According to r²SCAN+rVV10, orthorhombic CBr₂Se₄ (space group Pna2₁) has a unit cell dimension a of 20.82 Å, a b-axis length of 4.122 Å, a c lattice constant of 8.679 Å, a mass per unit volume of 4.349 g/cc and a mean nearest-neighbour distance of 2.128 Å. As measured, it has a = 21.169, b = 4.176, c = 8.496 Å (diffraction, on the paper's own axes).

According to HSE06, hexagonal NbC₂ (niobium dicarbide) (space group P6/mmm) has a calculated E_g of 0.00 eV.

At the r2SCAN level, cubic CuAg₃ (space group Pm3̄m) shows a volume of 15.9 A^3/atom.

According to MS2, rhombohedral Cd₂In₃MnS₈ (space group R3̄m) has a volume of 22.3 A^3/atom.

At the PBEsol level, L12 Ni₃Sn (+1% biaxial strain in the (001) plane) shows a mean magnitude of the group velocity on the Fermi surface of 1.502 10⁵ m/s, a total energy per atom referenced to zero strain of 1.872 meV/atom and an average in-plane stress (tensile positive) of 2.493 GPa.

According to r2SCAN, La4NbZrO10 (space group Amm2) has a mass per unit volume of 5.366 g/cc, a mean nearest-neighbour distance of 2.146 Å, a unit cell dimension a of 11.09 Å, a b-axis length of 4.169 Å, a c lattice constant of 12.05 Å and a mean distance between the niobium site and the 6 closest atoms of 2.087 Å.

According to r2SCAN, orthorhombic CaN₆ (space group Fddd) (-3.6% biaxial strain in the (100) plane) has a total energy per atom referenced to zero strain of 10.84 meV/atom and an average in-plane stress (tensile positive) of -3.334 GPa.

At the HSE06 level, monoclinic Pb₂CdZnSe₄ (space group Pm) (at 1 GPa) shows a calculated minimum vertical band gap of 2.378 eV.

According to PET-MAD-S 1.6+D3(BJ) (machine-learned potential), ZrS3 (space group P21/m) (+6.75% shear strain between [001] and [010]) has a total energy per atom referenced to zero strain of 6.053 meV/atom and a shearing stress of 1.318 GPa.

According to WC, tetragonal CsCu₂P (space group I4₁/amd) (at 1 GPa) has a conduction-band effective mass of 0.36 m_e.

According to PET-OMat-S (machine-learned potential), monoclinic Hg₆S₂SeTe₃ (space group C2/m) has a formation energy per atom of 0.03 eV atom⁻¹.

At the rev-vdW-DF2 level, monoclinic In₃Ga₃S₂Te₄ (space group Cm) shows a conduction-band effective mass of 0.26 m_e.